{"formula": "hexagonal Rh3Fe2B2C2", "sg": "P6_3/mmc, #194", "xc": "DFT (PBE)", "lattice parameter a [Å]": 3.222, "c-axis lattice parameter [Å]": 19.88}
{"formula": "rhombohedral ZnPbSeTe", "sg": "R3m, #160", "xc": "WC", "m_e* [m_0]": 0.45}
{"formula": "wurtzite CdO", "sg": "P63mc", "xc": "PET-OMat-S (machine-learned potential)", "elastic stiffness constant C44 [GPa]": 24.44, "Poisson's ratio ν_H in the Hill approximation": 0.387, "longitudinal wave speed c_L in a polycrystal [km/s]": 4.410, "transverse elastic wave velocity in the polycrystal [km/s]": 1.892, "Debye temperature (elastic) [K]": 247.2, "measured": "CdO (Fm-3m): Debye temperature = 450 K"}
{"formula": "trigonal ZnCoTe2", "sg": "P-3m1, #164", "case": "+0.75% uniaxial strain parallel to [11-20]", "xc": "DFT (PBEsol)", "D(E) averaged from about 0.2 eV below to about 0.2 eV above E_F [states/eV per atom]": 0.694, "mean Fermi velocity ⟨v_F⟩ [10⁵ m/s]": 4.395, "E_strain [meV per atom]": 0.170, "uniaxial stress (tension positive) [GPa]": 0.553}
{"formula": "AuCuNiSn", "sg": "Pmm2", "xc": "PET-OMat-S (machine-learned potential)", "ΔE_f [eV per atom]": -0.03}
{"formula": "Na2PdO6", "sg": "R-3", "xc": "LAK", "remark": "doubtful", "directionally averaged hole effective mass (harmonic mean) [m_0]": 3.567}
{"formula": "monoclinic GaCdS2Cl", "sg": "P2/m, #10", "xc": "MACE-MPA-0 (machine-learned potential)", "remark": "without LO-TO splitting", "highest optical phonon frequency at Γ [cm⁻¹]": 356}
{"formula": "hexagonal AlCo", "sg": "P6_3/mmc, #194", "xc": "DFT (PBE)", "c-axis Drude plasma frequency [eV]": 6.950, "mean ρ_0 × λ over crystal directions [10⁻¹⁶ Ω m²]": 8.128, "ρλ perpendicular to the c-axis [10⁻¹⁶ Ω m²]": 10.83, "ρ × λ parallel to the c axis [10⁻¹⁶ Ω m²]": 5.421}
{"formula": "tetragonal HgInNaGd", "sg": "P4/nmm, #129", "xc": "DFT (r2SCAN)", "atomic volume [Å³ per atom]": 25.3}
{"formula": "hexagonal LaH3O3", "xc": "HSEsol", "calculated E_g [eV]": 5.20}
{"formula": "β-InSe", "sg": "P63/mmc", "case": "+1% biaxial strain in the (0001) plane", "xc": "PBE+D3(BJ)", "remark": "without LO-TO splitting", "highest optical phonon frequency at Γ [cm⁻¹]": 220, "measured": "unstrained InSe (P63/mmc): highest zone-centre phonon = 227 cm⁻¹ (micro-Raman at room temperature)"}
{"formula": "tetragonal Sn5PbBa4O15", "sg": "P4/mmm, #123", "case": "under +6.75% shear between [100] and [001]", "xc": "PBE0@PBE", "calculated E_g [eV]": 3.18}